TiAl₅ [C2/m] by LDA => DOS near EF (about ±0.2 eV) 0.690 states/eV per atom
SbS₂ [C2/m] by rVV10 => formation enthalpy -0.33 eV per atom
Ba₂SrO₃ [Immm], -1.5% uniaxial strain parallel to [010] by rigid-ion Morse (force field) => volume per atom 19.3 Å³/atom
1T-PtS₂, +3% isotropic strain within the (101̄0) plane by r2SCAN+D3(BJ) (remark: without LO-TO splitting) => highest Γ-point phonon frequency 339 cm^-1; vs observed: PtS2 (P-3m1): highest zone-centre phonon = 343 cm⁻¹ (film, Raman)
Rb₂NiBr₅ [I4mm], with the lattice vectors of Cs₂NiBr₅ by PBE0 => total magnetic moment per atom 0.12 μB per atom
TiNBr [R3̄m] by vdW-DF-cx => volume per atom 16.0 Å³/atom; vs observed: TiNBr (Pmmn): volume = 18.26 Å³/atom (diffraction)
LiC2O2 [C2/m], +2% biaxial strain in the (010) plane, other dimensions held by PBEsol => minimum optical phonon frequency ω_min at the Γ point (imaginary modes negative) 91.40 cm^-1
ZrMoSi₂ [Pmc2₁] by HSE06 => DOS near EF (about ±0.4 eV) 0.446 states/eV per atom, Γ-point frequency of the computational cell's topmost phonon branch 467.4 cm^-1
MgLa₂TiO₆ [C2/m], +1.2% uniaxial strain parallel to [001] by HSE06+BSE (remark: doubtful) => Eb (lowest direct exciton) 0.765 eV, optical gap (lowest bright exciton) 4.385 eV, BSE refractive index at 589 nm 2.281
Pb3CdSe4 [C2/m], -2.25% biaxial strain in the (010) plane, other dimensions held by PBEsol (remark: doubtful) => low-frequency dielectric constant 68.6
ZrIr2Ga [I4/mmm] by r²SCAN => formation enthalpy -0.83 eV per atom
Ti₆PtAl [Pm3̄] by HSE12s => computed band-gap energy 0.00 eV
WIr₃O₈ [R3̄] by HSE06 (remark: doubtful: it includes the strain energy of another functional's geometry) => formation enthalpy -1.02 eV per atom
Hf₃ZrRh₂ [P4/mmm] by PBEsol => minimum optical phonon frequency ω_min at the Γ point (imaginary modes negative) 62.09 cm^-1, ρab (phonon-limited, 300 K) 29.13 micro-ohm cm, c-axis electron-phonon resistivity at room temperature 61.78 micro-ohm cm, λ 0.549, 300 K electron mean free path 4.020 nm
YAgS₂ [C2] by r²SCAN (remark: without LO-TO splitting) => highest Γ-point phonon frequency 288 cm^-1
Pb₅ZnS₃Se₃ [R3] by r²SCAN => formation enthalpy -0.53 eV per atom
K₂HfTaO₆ [Fm3̄m] by r²SCAN => formation enthalpy -2.83 eV per atom
PtNiCu₂ [Pmm2] by PBEsol => computed band-gap energy 0.00 eV
SnPtS₄ [Imma] by PET-OMAD-S (machine-learned potential) => Voigt–Reuss–Hill shear modulus 26.32 GPa, Young's modulus (Voigt–Reuss–Hill average) 65.29 GPa, Poisson's ratio (Hill) 0.240, longitudinal sound speed in the polycrystalline material 3.709 km/s, isotropic aggregate VS 2.168 km/s, θD from elastic constants 256.1 K
BaAs [P-6m2] by PBEsol => C33 52.88 GPa, C44 17.03 GPa, Poisson's ratio (Hill) 0.299, longitudinal sound speed in the polycrystalline material 3.381 km/s, isotropic aggregate VS 1.811 km/s, θD from elastic constants 184.4 K
Ca₃ZnO₄ [Cmmm], -0.8% uniaxial strain parallel to [001] by mTASK => computed band-gap energy 5.01 eV
Ga3P2As [P3m1] by PBEsol+SOC => computed band-gap energy 1.10 eV
Mg₅S₄Te [R3m] by MACE-MPA-0 (machine-learned potential) (remark: without LO-TO splitting) => highest Γ-point phonon frequency 377 cm^-1
NaAlS₂ [R3̄m] by mBEEF => computed direct band gap 3.800 eV
MgCo₂B₂ [I4/mmm] by r2SCAN+rVV10 => volume per atom 9.6 Å³/atom
NbWAl [Imma] by HSE12s+SOC => DOS near EF (about ±0.4 eV) 0.422 states/eV per atom
HfSSe [P3m1], under 0.5 GPa pressure by rVV10 => volume per atom 23.9 Å³/atom
SbOF [Pna2₁] by HSE06+D3(BJ) => computed direct band gap 4.942 eV
ZrGeO₄ [Cmmm] by SevenNet-0 (machine-learned potential) => Voigt–Reuss–Hill shear modulus 96.60 GPa, Young's modulus (Voigt–Reuss–Hill average) 248.9 GPa, Poisson's ratio (Hill) 0.288, longitudinal sound speed in the polycrystalline material 7.694 km/s, isotropic aggregate VS 4.197 km/s, θD from elastic constants 617.5 K
TaTiB4 [Pmmm], 1 + 1 superlattice by PBEsol => B0 294 GPa
Ga₅AlAs₄N₂ [P3m1] by HSE06 => DOS near EF (about ±0.4 eV) 0.048 states/eV per atom
SrCaLi [P4/nmm] by r2SCAN+D3(BJ) => formation enthalpy 0.04 eV per atom